r2SCAN meta-GGA gives Pb2HgSnTe2Se2 (P2/m) (remark: doubtful: the cells may differ in a second way, such as a distortion that only some of them made, so their differences needn't come from the stated change) a computed bandgap energy of 0.0 eV. HSEsol predicts that scheelite GdNbO$_{4}$ has a computed bandgap energy of 5.4 eV. When GdNbO4 (C2/c) is measured, the optical gap is 4.93 eV (from a fit that allows for excitons, at an unstated temperature, by diffuse reflectance, on a powder). HSE06 hybrid DFT gives a (010) slab of CdSnO$_{3}$ (P2$_{1}$/m, No. 11) (film thickness 11.4 Å) a computed bandgap energy of 2.3 eV. When bulk CdSnO3 (perovskite) is measured, the band gap is 3.0 eV. vdW-DF3-opt2 predicts that a (010) slab of RuB (Immm, No. 71) (film thickness 7.4 Å) has a computed bandgap energy of 0.0 eV. BEEF-vdW gives a (001) slab of PbTe$_{2}$ (Pnnm, No. 58) (film thickness 9.5 Å) a computed bandgap energy of 0.6 eV. HSE06 hybrid DFT gives the (110) surface of Ru2Co2CuAl5 (P4/mmm) (8.4 Å film) a computed bandgap energy of 0.0 eV. HSE06 hybrid DFT gives a (0001) surface slab of Ru$_{4}$Co (around 11 Å thick, {111} surface in the parent cubic setting, substitutional Ir on the outermost Ru sites) a computed bandgap energy of 0.0 eV. HSE12s gives a (11$\bar{2}$0) slab of Mg$_{2}$Pd$_{4}$AuBi (R$\bar{3}$m, No. 166) (film thickness 9.1 Å) a computed bandgap energy of 0.0 eV. r2SCAN meta-GGA gives a (110) surface slab of SrMgLaIn (slab thickness of about 14 Å) a computed bandgap energy of 0.0 eV. HSE06 hybrid DFT gives a (110) surface slab of AuAg$_{4}$ (roughly 9 Å in thickness, corresponding to a {210} face of the cubic parent) a computed bandgap energy of 0.0 eV. HSE06 hybrid DFT predicts that the (100) surface of BaGeO3 (P212121) (6.8 Å film) has a computed bandgap energy of 5.2 eV. HISS predicts that a (110) slab of Ti$_{5}$Rh$_{4}$Pt (P4/mmm, No. 123) (film thickness 8.2 Å) has a computed bandgap energy of 0.0 eV. HISS gives the (100) surface of Sc2Co2Si (Immm) (3.8 Å film) a computed bandgap energy of 0.0 eV. HSE12 gives a (010) slab of YIr$_{2}$B$_{2}$ (Fddd, No. 70) (film thickness 4.6 Å) a computed bandgap energy of 0.0 eV. r2SCAN meta-GGA gives a (010) film of ZrRuIn (about 12 Å thick ({001} on the underlying tetragonal axes), with Zn for the outermost In) a computed bandgap energy of 0.0 eV. HSE06 hybrid DFT gives the (110) surface of NbNiAl2 (P4/mmm) (10.1 Å film) a computed bandgap energy of 0.0 eV.